Computed values

r2SCANh run on tetragonal Cu8AgAl27As18Se18 in P-4m2, tetragonal finished: enthalpy of formation = -0.72 eV atom⁻¹
r2SCAN+rVV10 run on langasite-type Ba3Zn3(TeO6)(PO4)2 finished: magnetic moment = 0.00 Bohr magnetons per atom
r2SCAN+U run on tetragonal Gd2Ni2O5 in P4/mmm, tetragonal finished: magnetic moment = 0.00 Bohr magnetons per atom
r2SCAN+U+rVV10 run on Co2P2O7 in P21/c finished: bulk modulus K = 129 GPa
G₀W₀@HSE06 run on rhombohedral LaAlO3 in R-3c, start: HSE06 finished: smallest direct quasiparticle gap from G0W0 on top of HSE06 = 6.41 eV, smallest vertical gap relative to the band gap E_g, both from HSE06-based G₀W₀ = 0.10 eV [lab value: band gap 5.6 eV (single crystal, optical measurement)]
hybrid DFT (HSE06) run on orthorhombic Hf3CuN in Cmcm, orthorhombic finished: theoretical band gap = 0.00 eV
DFT (r2SCAN) run on orthorhombic Mg15Hf48MnN16 in Fmm2, orthorhombic (remark: the magnetic order is undecided) finished: magnetic moment = 0.00 Bohr magnetons per atom
DFT (r2SCAN) run on MnNiRhSn in F-43m finished: enthalpy of formation = -0.37 eV atom⁻¹
hybrid DFT (HSE06) run on tetragonal Sr4BiAsO in I4mm, tetragonal finished: theoretical direct band gap = 1.71 eV
RPBE run on hexagonal Yb3Ge5 in P-62m, hexagonal, (10-10)-oriented surface (remark: on the YbGe side of (10−10), next to Ge and Yb) finished: RPBE energy barrier for N2 dissociation from the molecularly adsorbed state = 1.89 eV, RPBE dissociative adsorption energy of N2 (adjacent fragments) = 0.03 eV, RPBE transition-state energy for N2 dissociation = 1.695 eV
DFT (r2SCAN) run on tetragonal Ra2CuScO4 in P4/mmm, tetragonal, (110)-oriented surface finished: ionization potential = 4.39 eV
BEEF-vdW, on RPBE's structures run on orthorhombic MnGaB in Cmmm, orthorhombic, (010)-oriented surface finished: O adsorption energy (BEEF-vdW) = 0.39 eV, N adsorption energy (BEEF-vdW) = 0.77 eV, ΔE_N* − ΔE_O* from BEEF-vdW = 0.38 eV
HSE06, as a correction to r2SCAN+rVV10 run on tetragonal Cd5OS4 in I-4m2, tetragonal, (100)-oriented surface finished: HSE06 ionisation potential (IP) for the lowest-energy facet = 6.61 eV, HSE06 electron affinity = 4.79 eV
r2SCAN+rVV10 run on Ag2CdGeTeSe3 in P1 finished: G-modulus = 12 GPa, Young modulus = 32 GPa
GW (G₀W₀@r2SCAN) run on MgCd3Te4 in P-43m, start: r²SCAN finished: theoretical band gap = 2.38 eV
hybrid DFT (HSE06) run on tetragonal ZnBeGe2N4 in I-4, tetragonal finished: theoretical direct band gap = 3.83 eV